Calculated properties

vdW-DF-C09 gives Li2TiCl6 (P-31m) a calculated bandgap of 1.97 eV. DFT-HSE06 gives CaNbO6RaSc (F-43m) a calculated bandgap of 4.33 eV. DFT-r2SCAN predicts that SnSTe (P2/m) has a calculated bandgap of 0.00 eV. r2SCANh predicts that F6LiPtRb (P312) has a calculated bandgap of 4.55 eV. DFT-HSE06 predicts that Mg3O8P2 (Cmce) has a calculated bandgap of 7.10 eV. DFT-HSE06 predicts that HfSbSc (P4/nmm) has a calculated bandgap of 0.00 eV. DFT-HSE06 gives Rb2ZnSnTe4 (I-42m) (-1.5% uniaxial strain along [001]) a calculated bandgap of 1.58 eV. DFT-HSE06 gives Tl2CdTiS4 (I-42m) a calculated bandgap of 1.99 eV. SCAN predicts that In3LaO12Y4 (P-1) has a calculated bandgap of 3.31 eV. DFT-PBEsol predicts that Au3C6KN6Pt (P312) (remark: doubtful: a missing or small moment may come from starting with too little spin, or none) has a calculated bandgap of 0.00 eV. M06-HF predicts that Al4CO4 (Cmc21) (+2% biaxial strain in the (001) plane, other dimensions held) has a calculated bandgap of 10.06 eV. revTPSS gives InSnBi (Pnma) (+1.5% biaxial strain in the (010) plane, other dimensions held) a calculated bandgap of 0.00 eV. HLE17 gives Bi2Si3O9 (P63/m) a calculated bandgap of 4.53 eV. mBEEF gives Hf4AgIn3 (I4/mmm) a calculated bandgap of 0.00 eV. evGW0@r2SCAN predicts that Ca2O3Zn (P-3m1) has a calculated bandgap of 5.33 eV. B1WC predicts that GeMoSi (P3_212) ((11-20)-plane biaxial strain: +1.5%) has a calculated bandgap of 0.68 eV. HSE06+D3(BJ) gives HfZr3STe7 (P3m1) (+1.6% biaxial strain in the (0001) plane, other dimensions held) a calculated bandgap of 0.00 eV. GLLB-SC gives CdPbSe2 (P3m1) a calculated bandgap of 2.05 eV. PBEsol+DMFT gives Cu2FeRh (P4/mmm) a calculated bandgap of 0.00 eV. DFT-HSE06 predicts that O3-NaO2Sc has a calculated bandgap of 5.84 eV. HSE03 gives ε-titanium monoxide ((0001)-plane biaxial strain: +0.75%) a calculated bandgap of 0.00 eV. DFT-HSE06 gives Cu2Se2TeTi (Imm2) (with the lattice vectors of Cu2SnSe2Te) a calculated bandgap of 1.12 eV. DFT-HSE06 gives Mn3Sn (Pm-3n) (with the lattice vectors of V3Sn) a calculated bandgap of 0.00 eV. In the lab, unstrained Mn3Sn (P63/mmc) shows a band gap of 0 eV (a metal, no gap). DFT-r2SCAN predicts that Au3In3Ni3Pd (P3m1) (under biaxial strain of -2.4% in the (0001) plane, other dimensions fixed) has a calculated bandgap of 0.00 eV. HSE06+D3 gives C10H9N3 (P-1) (under an applied pressure of 1 GPa) a calculated bandgap of 3.51 eV. MS-B86bl predicts that CdPb2SnTe4 (R3m) has a calculated bandgap of 0.19 eV. DFT-PBEsol gives CaIrO3 (P6322) (at 6 GPa) a calculated bandgap of 0.00 eV. In experiments on CaIrO3 (post-perovskite, Cmcm) at ambient pressure, the band gap is 0.34 eV (resistivity). DFT-PBEsol gives iron monosilicide (P6_3/mmc) (optimized from the NiAs prototype) a calculated bandgap of 0.00 eV. When FeSi (phase not stated) is measured, the band gap is 0.05 eV (100 to 170 K, transport gap from intrinsic conductivity, intrinsic conductivity Arrhenius fit). HSE06+D3 gives CH4N2Se (P4/nmm) (under an applied pressure of 0.5 GPa) a calculated bandgap of 4.78 eV. B3PW91 predicts that Al4Ga4SSe7 (P3m1) (under an applied pressure of 4.5 GPa) has a calculated bandgap of 1.82 eV. DFT-HSE06 gives AsBInSb (Pmm2) a calculated bandgap of 0.00 eV. DFT-r2SCAN gives AgNa4Cl5 (Immm) (on the lattice of KNa4Cl5) a calculated bandgap of 3.30 eV.